DFT-PBEsol gives ordered Mg0.75Zn0.25O (space group P4/nmm) an atomic volume of 9.4 Å^3/atom.
PBEsol+U gives CuAuAl2S4 (space group I-4) an atomic volume of 19.2 Å^3/atom.
DFT-PBEsol gives Ti2GeO6 (space group P-31m) an atomic volume of 9.8 Å^3/atom.
DFT (r2SCAN) predicts that In2AlBSb4 (space group P-42m) has an atomic volume of 28.9 Å^3/atom.
DFT-PBEsol gives Mg2ScSn (space group P4/mmm) (+2.4% biaxial strain in the (001) plane) an atomic volume of 22.0 Å^3/atom.
DFT (r2SCAN) predicts that Sc4Ga7Si (space group Cm) has an atomic volume of 18.1 Å^3/atom.
HSE06+D3(BJ) gives Hf2TiSSe5 (space group Cm) (at 3 GPa) an atomic volume of 21.0 Å^3/atom.
DFT-PBEsol gives CuAuCdSnTe4 (space group I-4) an atomic volume of 30.9 Å^3/atom.
hybrid DFT (HSE06) gives In2CuGa3O6 (space group C2/m) (under biaxial strain of +1.5% in the (001) plane) an atomic volume of 12.5 Å^3/atom.
hybrid DFT (HSE06) predicts that ordered Cs1.5Li1.5Sb (space group R-3m) has an atomic volume of 39.9 Å^3/atom.
DFT-PBEsol predicts that Ag2In2TeS3 (space group C2) has an atomic volume of 25.8 Å^3/atom.
DFT-PBEsol gives SrPd2Sn2 (space group C2/m) an atomic volume of 23.3 Å^3/atom.
HISS predicts that PtSe (space group R3m) has an atomic volume of 18.8 Å^3/atom.
HSEsol predicts that Hf2InN (space group R3m) has an atomic volume of 16.4 Å^3/atom.
DFT (r2SCAN) gives Au2In2TeSe3 (space group C2) an atomic volume of 28.8 Å^3/atom.
MACE-MPA-0 (machine-learned potential) gives ZnGaAlS2O2 (space group C2) (under biaxial strain of -1% in the (001) plane) an atomic volume of 16.5 Å^3/atom.
DFT (r2SCAN) gives TiPd4 (space group I4/m) an atomic volume of 14.9 Å^3/atom.
OFR2 predicts that Ca2Pd4SiGeAs2 (space group Amm2) has an atomic volume of 18.1 Å^3/atom.
HSE03 predicts that MgCdSeS (space group Pmm2) (under biaxial strain of -1.5% in the (001) plane) has an atomic volume of 20.1 Å^3/atom.
Experiment gives unstrained ZnO (P63mc) a volume of 11.90 Å³/atom (293 K, diffraction). rSCAN gives B3 zinc oxide (-1.2% [001] uniaxial strain) an atomic volume of 11.8 Å^3/atom.
EAM (force field) gives ZrAu4 (space group I4/m) an atomic volume of 18.8 Å^3/atom.
BEEF-vdW gives YVS4 (space group P-1) (at a pressure of 2 GPa) an atomic volume of 23.9 Å^3/atom.
DFT (r2SCAN) predicts that Zr2TiFe3 (space group R-3m) (remark: doubtful) has an atomic volume of 15.8 Å^3/atom.
mBEEF gives InGaAs2 (space group P3m1) an atomic volume of 25.9 Å^3/atom.
rVV10 gives LuScTe2BrCl (space group Pmm2) (under biaxial strain of +1.5% in the (001) plane) an atomic volume of 32.3 Å^3/atom.
rVV10 predicts that HfMoS3Te (space group P3m1) (at 3 GPa) has an atomic volume of 20.7 Å^3/atom.
DFT (r2SCAN) predicts that LaCuBN (space group P4/nmm) has an atomic volume of 13.6 Å^3/atom.
DFT-PBEsol gives CoPtCu10 (space group C2/m) an atomic volume of 11.6 Å^3/atom.
DFT-PBEsol gives scandium(III) selenide (space group C2/m) an atomic volume of 23.4 Å^3/atom.
hybrid DFT (HSE06) gives La4O (space group Pm-3m) (under biaxial strain of -0.8% in the (110) plane) an atomic volume of 28.2 Å^3/atom.
PBEsol+U+D4 predicts that Cd3Se2Te (space group P3m1) has an atomic volume of 29.4 Å^3/atom.
DFT (r2SCAN) gives Rb2YScSe4 (space group P2/m) (+2.4% uniaxial strain along [001]) an atomic volume of 29.6 Å^3/atom.